First-principles data

1. Ni3Sn (P63/mmc): GGA-PBE formation energy per atom -0.17 eV atom⁻¹ [measured: formation enthalpy = -24.6 kcal/mol (MgCd3 type, 298 K)]
2. (AsH2Cl)(PH2Cl) (P1): r2SCAN meta-GGA ρ 2.02 g/cm3, E_compound − E_competing phases 122 meV/atom, E_coh 2.51 eV atom⁻¹
3. iron phosphate (FePO4) (C222), compare: structure: RPBE against the same structure relative energy ΔE_RPBE with respect to the trial's reported lower-energy structure -4 meV/atom
4. Be2AlNbN4 (I-4): r2SCAN meta-GGA formation energy per atom -1.18 eV atom⁻¹
5. Tl2PbGeS4 (Cc): r2SCAN+rVV10 magnetic moment 0.00 μ_B/atom
6. LiMn2Ge (Fm-3m): r2SCAN meta-GGA maximum local moment m_max 3.69 μ_B, spontaneous magnetization 0.00 T, modulus of the electron spin polarization P(E_F) 0.0 %, FM stabilisation energy against the most favourable competing order -113 meV per magnetic atom
7. NaMnCrBr6 (F-43m): r2SCAN+U energy of antiparallel relative to parallel spins with identical cell and atomic positions 32.2 meV per magnetic atom, Δ(E_AFM − E_FM) per +1% volumetric strain -0.52 meV per magnetic atom, excess volume ΔV/V of the FM configuration over the antiparallel configuration -0.18 %, ratio of magnetic moment magnitudes, parallel to antiparallel spin order 1.01
8. LaAlH6 (R-3m): r2SCAN meta-GGA reaction energy for H2 evolution 0.46 eV per molecule, relative mass loss Δm/m_0 for the first H2 release step 1.76 %
9. Ba2CrO4 (Cmce): a study of an altermagnet's splitting in HSE06 (with r2SCAN+U's k-mesh correction) (remark: from a coarse k-mesh) HSE06-calculated average altermagnetic (AM) splitting of opposite-spin bands 0.052 eV
10. NaPdZr2F11 (C2/m): r2SCAN meta-GGA volume 15.0 Å^3/atom [measured: volume = 14.82 Å³/atom (diffraction)]
11. Sr2Ca5N10 (C2/m), NM calculation: r2SCAN meta-GGA volume 16.2 Å^3/atom
12. RbGd2F7 (Cmmm): GGA-PBE ρ 4.70 g/cm3, E_compound − E_competing phases 4 meV/atom, E_coh 5.45 eV atom⁻¹
13. LiCuAl2 (Fm-3m): GGA-PBE magnetic moment 0.00 μ_B/atom
14. MnPdAs (F-43m): r2SCAN+rVV10 calculated electronic band gap 0.00 eV
15. B20 cobalt monosilicide (P2_13): r2SCAN+rVV10 ρ 6.90 g/cm3, E_coh 5.41 eV atom⁻¹, density of states at the Fermi energy 0.141 per eV per atom [measured: density = 6.5 g/cm³ (B20)]
16. CrFe2Ge2Sb (Amm2): r2SCAN meta-GGA volume 16.3 Å^3/atom
17. LiAlH4 (I41/a): HSE06 hybrid DFT calculated electronic band gap 5.08 eV
18. lithium hexafluoroniobate (LiNbF6) (P4_2/m): r2SCAN meta-GGA calculated electronic band gap 5.97 eV
19. ErAgF4 (P4/mmm): r2SCAN meta-GGA volume 13.9 Å^3/atom
20. Ni7O8 (Fm-3m): PBE+U (remark: without LO-TO splitting) top zone-centre optical mode 558 cm-1
21. BaPdGaGe2 (I4mm): r2SCAN meta-GGA ρ 6.97 g/cm3, E_coh 3.94 eV atom⁻¹, density of states at the Fermi energy 0.30 per eV per atom
22. Rb3PSe4 (I-43m): HSE06 hybrid DFT calculated smallest valence-to-conduction band separation at the same k-point 2.86 eV
23. CsBiF4 (R-3m): HSE06 hybrid DFT calculated electronic band gap 6.08 eV
24. V2NiAl7 (I4/mmm): r2SCAN meta-GGA magnetic moment 0.00 μ_B/atom